Simulation summary

Sr₂CuSi in Amm2, no. 38; r²SCAN; λe-ph 0.362; electron mean free path λ (300 K) 5.441 nm
TaW in Pmm2, no. 25; GGA-PBEsol; λe-ph 0.892; electron mean free path λ (300 K) 2.089 nm
ZnCuAl in Ama2, no. 40; r²SCAN; λe-ph 0.188; electron mean free path λ (300 K) 21.57 nm
Ti₃NbAl₄ in C2/m, no. 12; r²SCAN; λe-ph 0.389; electron mean free path λ (300 K) 6.225 nm
TaNbCo₆ in Fm3̄m, no. 225, biaxially strained by +2% in the (110) plane; GGA-PBEsol; λe-ph 0.200; electron mean free path λ (300 K) 8.292 nm
Ti₄AgC₂Sb in P6̄m2, no. 187; r²SCAN (remark: doubtful); λe-ph 0.541
TiAl₂ in Cmcm, no. 63; GGA-PBEsol; λe-ph 0.426; electron mean free path λ (300 K) 4.734 nm
CuAl₇ in Fmmm, no. 69; r²SCAN; λe-ph 0.416; electron mean free path λ (300 K) 16.05 nm
ReB2-type RuB₂; r²SCAN (remark: doubtful: two programs disagree under PBEsol); λe-ph 0.567 [measured: RuB2 (Pmmn): electron–phonon coupling constant = 0.37 (polycrystal, by McMillan's formula, McMillan formula)]
TaRuNiCu in Pmmm; r²SCAN; λe-ph 0.100; electron mean free path λ (300 K) 26.26 nm
MgScCu in Cmcm, no. 63, using the MgScPt cell parameters; r²SCAN; λe-ph 0.406; electron mean free path λ (300 K) 5.579 nm
Au₃Cu in Pmm2, no. 25; GGA-PBEsol; λe-ph 0.245; electron mean free path λ (300 K) 21.91 nm
C54 TiGe₂ in Fddd, no. 70; GGA-PBEsol; λe-ph 0.266; electron mean free path λ (300 K) 11.72 nm
V₇Cu in Im3̄m, no. 229; r²SCAN; λe-ph 1.106; electron mean free path λ (300 K) 1.533 nm
Zr₆GaSi in Pm3̄, no. 200; GGA-PBEsol (remark: doubtful); λe-ph 0.971; electron mean free path λ (300 K) 1.298 nm
Nb₆IrNi in Pm3̄, no. 200; r²SCAN; λe-ph 0.446; electron mean free path λ (300 K) 3.102 nm
NbZrTa₂Si₂ in Fmm2, no. 42, using the HfZrTa₂Si₂ cell parameters; r²SCAN; λe-ph 0.472; electron mean free path λ (300 K) 3.911 nm
ZrWN in Imma, no. 74, using the TiWN cell parameters; r²SCAN; λe-ph 0.374; electron mean free path λ (300 K) 7.834 nm
CrB-type NbB in Cmcm, no. 63; r²SCAN; λe-ph 0.251; electron mean free path λ (300 K) 16.12 nm
TiAgIn in P6₃/mmc, no. 194; r²SCAN; λe-ph 0.513; electron mean free path λ (300 K) 2.725 nm
W₃Ta in Ama2, no. 40; r²SCAN; λe-ph 0.570; electron mean free path λ (300 K) 4.308 nm
LaGaZn in C2/m, on the lattice of LaGaAl; GGA-PBEsol; λe-ph 0.836; electron mean free path λ (300 K) 2.457 nm
Ti6ZnSi in Pm-3; r²SCAN; λe-ph 0.657; electron mean free path λ (300 K) 1.828 nm
YCuZn in Cmcm; r²SCAN; λe-ph 0.443; electron mean free path λ (300 K) 6.190 nm